{"formula": "hexagonal V4SnN2O", "sg": "P-6m2, hexagonal", "xc": "OFR2", "average volume per atom [Å³/atom]": 11}
{"formula": "tetragonal ZnHfBi", "sg": "P4/nmm, tetragonal", "xc": "HSE06", "average volume per atom [Å³/atom]": 22}
{"formula": "rhombohedral TlCu2InCl6", "sg": "R-3, rhombohedral", "case": "P = 1 GPa", "xc": "HSE06", "average volume per atom [Å³/atom]": 27}
{"formula": "monoclinic Cs5H3F2", "sg": "C2/m, monoclinic", "case": "+1.2% isotropic strain within the (001) plane", "xc": "LDA", "average volume per atom [Å³/atom]": 26}
{"formula": "rhombohedral Ag3AuSe2", "sg": "R32, rhombohedral", "xc": "r2SCAN+SOC", "average volume per atom [Å³/atom]": 22, "observed": "Ag3AuSe2 (I4132): volume 20.52 Å³/atom (diffraction)"}
{"formula": "Sr3SSe2", "sg": "P-3m1", "case": "at 0.5 GPa", "xc": "GGA-PBEsol", "average volume per atom [Å³/atom]": 28}
{"formula": "TaMoZnPt", "sg": "Pmmm", "xc": "GGA-PBEsol", "average volume per atom [Å³/atom]": 15}
{"formula": "tetragonal Cr6ZnSi", "sg": "P4/mmm, tetragonal", "xc": "r²SCAN", "remark": "doubtful", "average volume per atom [Å³/atom]": 13}
{"formula": "tetragonal Ag2HgGeS4", "sg": "I-42m, tetragonal", "xc": "MS2", "average volume per atom [Å³/atom]": 23}
{"formula": "monoclinic ordered CdS0.5Te0.5", "sg": "Cm, monoclinic", "xc": "r²SCAN", "average volume per atom [Å³/atom]": 25}
{"formula": "tetragonal TiAuIn2", "sg": "P4/mmm, tetragonal", "xc": "r²SCAN", "average volume per atom [Å³/atom]": 19}
{"formula": "double perovskite Ba2GdSbO6", "xc": "MACE-MPA-0 (machine-learned potential)", "average volume per atom [Å³/atom]": 16}
{"formula": "B2 CoFe", "sg": "Pm-3m", "xc": "LDA", "average volume per atom [Å³/atom]": 11, "observed": "volume 11.66 Å³/atom (diffraction)"}
{"formula": "Y2Ru3Pt", "sg": "R-3m", "xc": "SevenNet-0 (machine-learned potential)", "average volume per atom [Å³/atom]": 18}
{"formula": "ZrPtS3Te", "sg": "P3m1", "xc": "rVV10", "average volume per atom [Å³/atom]": 23}
{"formula": "orthorhombic Ir2CuMg", "sg": "Cmm2, orthorhombic", "xc": "r²SCAN", "average volume per atom [Å³/atom]": 14}